DFT results

B1 zirconium mononitride(001) slab, 11.4 Å thick film; WC; DOS within ~0.2 eV of E<sub>F</sub> 0.343 states/eV per atom
rhombohedral molybdenum(IV) sulfide, two-dimensional structure, 1 monolayer; PET-MAD-S 1.6+D3(BJ) (machine-learned potential); cleavage energy 0.5 J m-2
SnZrS<sub>4</sub> (P2/m); PBE+D3(BJ); unit-cell parameter a 5.747 Å; lattice parameter b 3.637 Å; c lattice constant 6.388 Å
cubic PtBaAs; GGA-PBEsol; mean atomic volume 25 Å³ per atom
CsGaS2-mC16 (C2/c); GGA-PBE; mean atomic volume 33 Å³ per atom [measured: volume 30.83 Å³/atom (diffraction)]
BiCdS<sub>2</sub>Cl(001) slab (Pnma), 12.5 Å thick film; GGA-PBEsol; CBM depth below vacuum 4.1 eV
Bi<sub>5</sub>SbSeTe<sub>8</sub> (P1), point defect Se<sub>Te</sub> (q = 0) (site 6 of 8), 30-atom cell, chemical potentials of the pure elements; PBE+D3 (remark: doubtful: it includes the strain energy of another functional's geometry); E<sub>form</sub> -0.3 eV
MoWC(010) slab (P2<sub>1</sub>2<sub>1</sub>2), 10.5 Å thick film; GGA-PBE; calculated E<sub>gap</sub> 0.0 eV